Compound	Space group	System	Theory	Remark	Result	measured
gamma-GaSe	R3m	two-dimensional crystal, 2-layer stack	HSE06@PBE	-	ionisation energy 5.9 eV	GaSe (P-6m2): ionisation energy = 5.4 eV (ultraviolet photoemission in ultrahigh vacuum)
Al3Ga2InSb6 (10-10)	P31m	13.3 Å thin film	DFT-PBE	-	theoretical energy gap 0.8 eV	-
AgCu2Sn	Pmmn	-	DFT-PBE	-	average DOS within approximately ±0.2 eV of the Fermi level 0.259 states/eV per atom	-
Janus SnSSe	P3m1	sheet, 4 layers	PBEsol+D3(BJ)	doubtful	ionisation energy 5.5 eV	-
Ga12S5Se6Te	P31m	-	PBE+D3(BJ)	-	electron band mass 0.15 m_e	-
AuIn2	-	(110)-oriented film, ≈9 Å thick, Au → Cd substitution at the outermost Au sites	WC	-	average DOS within approximately ±0.2 eV of the Fermi level 0.444 states/eV per atom	-
C54 Ge2Ti (001)	Fddd	4.4 Å thin film	revPBE	doubtful: it includes the strain energy of another functional's geometry	surface energy 1.2 J m⁻²	-
Ga2Al2As3P	Pm	Si substituting for As (site 3 of 3), 16.7% Si	DFT (LDA)	-	theoretical max. energy gap near EF 0.504 eV; theoretical energy separation between the highest filled and lowest empty states 0.000 eV	-
O5S3W4	-	neutral V_S (site 1 of 2) in a sheet, cell size N_atoms = 36	DFT-PBEsol	-	thickness d from the bottommost to the topmost atom 3.422 angstrom; mean radial displacement of the defect's first coordination shell (positive outward) 0.003 angstrom; largest host-atom relaxation distance 0.151 angstrom	-
W2SSe3	P3m1	neutral S-on-W antisite (next to 3 S and 3 Se), 24-atom cell	DFT-PBE	-	theoretical max. energy gap near EF 0.309 eV; theoretical energy separation between the highest filled and lowest empty states 0.000 eV	-
corundum-type Ga2O3	-	-	PBE0@PBE	-	theoretical energy gap 5.1 eV	band gap = 5.1 eV (α, corundum)
BiSb3Te6	-	neutral Sb_Te (site 2 of 6) in a sheet, cell size N_atoms = 20	BLYP	doubtful	electron work function 4.7 eV	-
Cu3Au-type Ag3Au	-	-	DFT-PBEsol	-	average DOS within approximately ±0.4 eV of the Fermi level 0.270 states/eV per atom; mixing enthalpy (reference states: Ag and Au, both in space group Fm-3m) -45.24 meV atom⁻¹	-
ordered PbSe0.5Te0.5 (11-20)	R-3m	4.4 Å thin film	DFT-HSE06	-	theoretical energy gap 1.9 eV	bulk PbSe0.5Te0.5 (alloy, Fm-3m): band gap = 0.3 eV (300 K, optical gap)
L12 MnNi3 (111)	Pm-3m	6.1 Å thin film	DFT (LDA)	-	electron work function 5.0 eV	-
orthorhombic CoP (100)	-	10.0 Å thin film	DFT-PBE	-	average DOS within approximately ±0.2 eV of the Fermi level 0.577 states/eV per atom	-